Simulation summary

## α-RuP4 (P21/c, #14)
LDA results
calculated max. energy gap near E_F: 0.710 eV
calculated E_LUMO − E_HOMO: 0.710 eV
lab value: band gap = 0.38 eV (r, CdP4 type, powder, 300 to 500 K, thermal gap, twice the resistivity activation energy, resistivity vs temperature)

## monoclinic Ga7P2As5 (Cm, #8), selenium-on-arsenic substitution (site 3 of 5), site fraction 1/10
rev-vdW-DF2 results
calculated max. energy gap near E_F: 0.489 eV
calculated E_LUMO − E_HOMO: 0.000 eV

## monoclinic CdHg4ZnS6 (Cm, #8)
HSE results
calculated max. energy gap near E_F: 1.095 eV
calculated E_LUMO − E_HOMO: 1.095 eV

## monoclinic CdZn5Te6 (Cm, #8), lithium-on-zinc substitution (site 4 of 5), 10% Li doping
r²SCAN results
calculated max. energy gap near E_F: 1.638 eV
calculated E_LUMO − E_HOMO: 0.000 eV

## Cd2Zn5Te7 (R3m)
HSE results
calculated max. energy gap near E_F: 1.799 eV
calculated E_LUMO − E_HOMO: 1.799 eV

## trigonal CaMg2PBi (P3m1, #156)
HSE results
calculated max. energy gap near E_F: 1.206 eV
calculated E_LUMO − E_HOMO: 1.206 eV

## AgAlS2 (P3m1), Na substituting for Ag, 11.1% Na
MN15 results
calculated max. energy gap near E_F: 4.673 eV
calculated E_LUMO − E_HOMO: 4.673 eV
lab value: undoped AgAlS2 (I-42d): band gap = 3.13 eV (single crystal, room-temperature gap)

## cubic HfAuAl (F-43m, #216)
HSE results
calculated max. energy gap near E_F: 0.930 eV
calculated E_LUMO − E_HOMO: 0.930 eV

## orthorhombic InAlPAs (Pmm2, #25)
vdW-DF2 results
calculated max. energy gap near E_F: 0.304 eV
calculated E_LUMO − E_HOMO: 0.304 eV

## monoclinic BaTiO3 (Pm, #6), silicon-on-oxygen substitution (next to 1 Ti), site fraction 1/18
HSE results
remark: doubtful: the cell isn't fully relaxed
calculated max. energy gap near E_F: 1.653 eV
calculated E_LUMO − E_HOMO: 1.359 eV
lab value: undoped BaTiO3 (tetragonal, P4mm): band gap = 3.3 eV

## monoclinic GeSi7 (C2/m, #12), phosphorus-on-germanium substitution, site fraction 1/6
r2SCAN+rVV10+SOC results
remark: doubtful: the cells may differ in a second way, such as a distortion that only some of them made, so their differences needn't come from the stated change
calculated max. energy gap near E_F: 0.503 eV

## orthorhombic ZrTi2GeO8 (C222, #21), neutral titanium on the zirconium site, simulation box of 72 atoms
HSE results
calculated max. energy gap near E_F: 4.077 eV
calculated E_LUMO − E_HOMO: 4.077 eV

## tetragonal MgCdZnO3 (P-4m2, #115), neutral oxygen monovacancy (next to 2 Cd and 2 Zn), simulation box of 48 atoms
vdW-DF-C09 results
calculated max. energy gap near E_F: 0.871 eV
calculated E_LUMO − E_HOMO: 0.871 eV

## monoclinic HfTiS3Se (Cm, #8)
r2SCAN+D3(BJ) results
calculated max. energy gap near E_F: 0.329 eV
calculated E_LUMO − E_HOMO: 0.329 eV

## orthorhombic BaZn2Si2O7 (Cmcm, #63), antimony-on-silicon substitution, site fraction 1/4
M06-SX results
calculated max. energy gap near E_F: 2.301 eV
calculated E_LUMO − E_HOMO: 1.597 eV
total spin moment m_s of the cell: 1 μ_B
maximum site-projected spin moment: 0.302 μ_B

## trigonal ZrRuI6 (P31m, #157), titanium-on-zirconium substitution, site fraction 1/6
r2SCAN+rVV10 results
calculated max. energy gap near E_F: 1.023 eV
calculated E_LUMO − E_HOMO: 1.023 eV